CuAuO2 [R-3m, rhombohedral] / AM05 / calculated energy gap: 0.00 eV
AsPS3 [C2/m, monoclinic] / HSE06@PBE / calculated energy gap: 1.09 eV
Cd2HgS3 [P3m1, trigonal], +2% biaxial strain in the (0001) plane, other dimensions held / PBEsol0 / calculated energy gap: 1.79 eV
MgCdZnS3 [P3m1, trigonal] / WC / calculated energy gap: 1.79 eV
ZrO2 [Pca21, orthorhombic] / LDA / calculated energy gap: 3.74 eV [measured: ZrO2 (phase not stated): band gap = 5.8 eV]
CuPt-ordered In0.5Ga0.5As [R3m, rhombohedral] / HSE / calculated energy gap: 0.48 eV [measured: In0.5Ga0.5As (alloy): band gap = 0.8 eV (polycrystal, 100 K, direct, n = 5e16 to 2.5e18 cm-3, photoconductivity)]
SnGeSi4N8 [Pm, monoclinic], +1.5% uniaxial strain along [001] / HSE06@PBE / calculated energy gap: 4.16 eV
In2Te3 [P3m1, trigonal] / LDA (VWN) / calculated energy gap: 0.00 eV [measured: In2Te3 (α, F-43m): band gap = 1.1 eV (298 K)]
W2SeTe3 [P3m1] / GW (G₀W₀@PBE) (remark: doubtful) / calculated energy gap: 0.88 eV
δ-MoC, at 3 GPa / GGA-PBEsol / calculated energy gap: 0.00 eV [measured: MoC (NaCl type, Fm-3m) at ambient pressure: band gap = 0 eV (a metal, no gap)]
Si4C3Ge [Amm2] / WC / calculated energy gap: 0.00 eV
2H-WSe2 [P63/mmc], -1.2% uniaxial strain along [0001] / LDA (VWN) / calculated energy gap: 0.76 eV [measured: unstrained WSe2 (2H, P63/mmc): band gap = 1.3 eV (time-resolved ARPES)]
InAl2GaAs3Sb [Cm], Cm order with 54% unlike pairs / HSE / calculated energy gap: 1.36 eV
ordered MgS0.875Se0.125 [P3m1, trigonal], +1% uniaxial strain along [1-100] / HSE06@PBE / calculated energy gap: 3.49 eV
CaO2 [I4/mmm, tetragonal], on the lattice of SrO2 / GGA-PBEsol / calculated energy gap: 2.59 eV
cubic CdS [F-43m, cubic] / HSE06@PBE / calculated energy gap: 1.92 eV [measured: band gap = 2.4 eV (zincblende, 300 K, direct)]
ZnSiN2 [R3m, rhombohedral], +2.4% biaxial strain in the (0001) plane / PBE0@PBE / calculated energy gap: 2.64 eV
LaAs2AlO6 [R3, rhombohedral], at 7.5 GPa / HSE06@PBE / calculated energy gap: 4.64 eV
ordered Si0.5Ge0.5 [I-4m2, tetragonal], +1% uniaxial strain along [110] / GW (G₀W₀@PBE) / calculated energy gap: 0.86 eV [measured: Si0.5Ge0.5 (alloy, amorphous): optical gap = 1.43 eV (film, hydrogenated a-Si,Ge:H, about 50 at.% Ge, magnetron sputtered, Tauc plot)]
Li2NbBiO6 [R3], R3 order with 70% unlike pairs / GGA-PBE / calculated energy gap: 1.57 eV
tausonite (SrTiO3), -1% uniaxial strain along [110] / GW (G₀W₀@PBE) / calculated energy gap: 3.31 eV [measured: unstrained SrTiO3 (Pm-3m): band gap = 3.2 eV (bulk)]
SnSeS, atomically thin sheet / GGA-PBE / calculated energy gap: 1.11 eV
Lu2TaNbO8 [C2] / r²SCAN / calculated energy gap: 4.07 eV
CaMgOS [R3m, rhombohedral], at 5 GPa / HSE06@PBE / calculated energy gap: 3.42 eV
cubic BaZrO3 [Pm-3m] / GW (G₀W₀@PBE) / calculated energy gap: 4.51 eV [measured: band gap = 5.0 eV (perovskite, powder, optical spectroscopy)]
wurtzite CdTe [P63mc], +1.6% biaxial strain in the (0001) plane / GGA-PBEsol / calculated energy gap: 0.65 eV [measured: CdTe (P63mc): band gap = 1.47 eV (film, UV-Vis absorption)]
Ga2AlAsSb2 [Imm2, orthorhombic] / rSCAN / calculated energy gap: 0.37 eV
Pt2CoNi2Al5 [C2/m] / GGA-PBEsol / calculated energy gap: 0.00 eV
spinel MgIn2O4 [Fd-3m] / HSE06@PBE / calculated energy gap: 3.45 eV
BiSe3 [P4/mmm] / LDA / calculated energy gap: 0.00 eV
Hg3SeTe2 [I-4m2, tetragonal], on the lattice of Cd3SeTe2 / B3LYP / calculated energy gap: 0.26 eV
MoSeTe, atomically thin sheet / HSEsol / calculated energy gap: 1.89 eV